Calculated properties

formula & symmetry & system & experimental value & theory & remark & result \\
\hline
rhombohedral La1 Mg2 Nb1 O6 & R3 & - & - & optB86b-vdW & - & hole mass (harmonic mean over directions) 1.705 m_e \\
chalcopyrite AgAlS2 & I-42d & - & - & TM & - & energy of formation -0.73 eV/atom \\
orthorhombic Ag1 Au1 Cu1 Sb1 Se4 & P222 & - & - & PET-MAD-S 1.6 (machine-learned potential) & without LO-TO splitting & top optical phonon 187 cm-1 \\
monoclinic Cd1 Ga1 In1 Se2 Te2 & C2 & - & - & PET-MAD-S 1.6 (machine-learned potential) & - & bulk modulus 30 GPa \\
rock-salt CdS & - & +0.5% equibiaxial strain in (110) & unstrained CdS (wurtzite, P63mc): band gap = 2.45 eV (direct) & HISS & - & theoretical smallest direct gap 3.415 eV; energy relative to the unstrained cell 0.461 meV/atom; mean in-plane stress, positive in tension 0.734 GPa \\
stannite-type Cu2CdSnTe4 & - & uniaxial [001] strain of +1.6% & - & hybrid DFT (HSE06) & - & theoretical smallest direct gap 0.709 eV; energy relative to the unstrained cell 0.878 meV/atom; uniaxial stress, positive in tension 0.586 GPa \\
trigonal Cu2 Mg1 Si2 Sr1 & P-3m1 & - & - & DFT (PBEsol) & without LO-TO splitting & top optical phonon 310 cm-1 \\
trigonal Al6 In1 N8 Sc1 & P3m1 & - & - & DFT (r2SCAN) & - & volume 11.5 Å³/atom \\
rhombohedral Au3 S1 Se3 Ta1 & R3m & - & - & DFT (r2SCAN) & - & theoretical band gap 0.62 eV \\
tetragonal Ag1 Cd1 Sn1 & I4mm & - & - & PET-MAD-S 1.6 (machine-learned potential) & - & lowest optical phonon at the zone centre (negative if imaginary) 23.85 cm⁻¹ \\
cubic As1 Ba2 Lu1 O6 & Fm-3m & - & - & DFT (PBEsol) & - & volume 13.3 Å³/atom \\
tetragonal Ni1 O1 & P42/mmc & - & Ni1 O1 (Fm-3m): volume = 9.08 Å³/atom (diffraction) & AM05 & - & volume 9.6 Å³/atom \\
TiSi2S6 & P-31m & - & - & HISS & - & lowest optical phonon at the zone centre (negative if imaginary) 142.0 cm⁻¹ \\
tetra-auricupride (AuCu) & - & uniaxial [001] strain of -2.4%, laterally clamped & - & EAM (force field) & - & lowest optical phonon at the zone centre (negative if imaginary) 149.7 cm⁻¹ \\
calcite CaCO3 & - & at 8 GPa & CaCO3 (calcite, R-3c): highest zone-centre phonon = 1440 cm⁻¹ (powder, film, micro-Raman) & DFT (PBEsol) & without LO-TO splitting & top optical phonon 1477 cm-1 \\
cubic Al1 Ba2 O6 Ta1 & Fm-3m & - & - & PET-OMat-S (machine-learned potential) & - & longitudinal speed of sound in a polycrystal 6.188 km/s; transverse speed of sound in a polycrystal 3.491 km/s; elastic Debye temperature 490.9 K \\